crystal	symmetry	case	method	remark	result	measured
1T-TiSe2	P-3m1	-	rev-vdW-DF2	-	atomic volume 21 Å3/atom	volume 21.60 Å³/atom (diffraction)
C3H6N8	P-1, no. 2	+2% biaxial strain in the (001) plane	HISS	-	CBM effective mass 3.86 mₑ	-
C5H8BrIN2OSe	P-1, no. 2	-	rVV10	without LO-TO splitting	maximum zone-center phonon frequency (no LO-TO splitting) 3281 cm^-1	-
Sr2MnGe2OS6	P-421m	spins ferromagnetic	r²SCAN+rVV10	-	atomic volume 23 Å3/atom	Sr2MnGe2OS6 (P-421m): volume 23.42 Å³/atom (293 K, diffraction)
CaAgPb2	P4/nmm, no. 129	-	HSE06	-	calculated electronic band gap 0.0 eV	-
SrMgYTaO6	F-43m, no. 216	-	HSE06	-	atomic volume 12 Å3/atom	-
Ga5AlN3As3	P3m1, no. 156	-2.4% biaxial strain in the (0001) plane	PBEsol	-	calculated electronic band gap 0.0 eV	-
Pd3Fe	P63/mmc	-	WC	-	net spin moment 1.0 μB per atom	Pd3Fe (Pm-3m): saturation moment per atom 1.09 μB (experimental moment per formula unit)
Hf3VC3N	R3m, no. 160	-	PET-MAD-S 1.6 (machine-learned potential)	-	atomic volume 11 Å3/atom	-
cubic potassium cadmium fluoride	-	-	GW (G₀W₀@r²SCAN)	-	calculated Eg (direct) 8.258 eV; median of the energy distribution of optical transitions 17.53 eV	-
C16H12N2O8PtS4	P-1, no. 2	-	LDA	-	calculated electronic band gap 0.9 eV	-
SrRuN3	Cmcm, no. 63	-	MACE-MPA-0 (machine-learned potential)	-	formation energy from the elements -0.3 eV atom⁻¹	-
gamma-TaNO	-	+1.6% biaxial strain in the (100) plane, other dimensions held	PBEsol	-	CBM effective mass 1.27 mₑ	-
Ba2ZnHgO4	P2/m	-	r2SCAN	-	CBM effective mass 0.64 mₑ	-
Zr3Ga3Al2	Pmmm, no. 47	-	mBEEF	-	density of electronic states g(E) within roughly 0.2 eV on either side of the Fermi level 0.473 states/eV per atom	-
NiAs-type nickel(II) sulfide	-	-2.25% biaxial strain in the (0001) plane	r2SCAN	doubtful	average vF 3.442 10⁵ m/s	-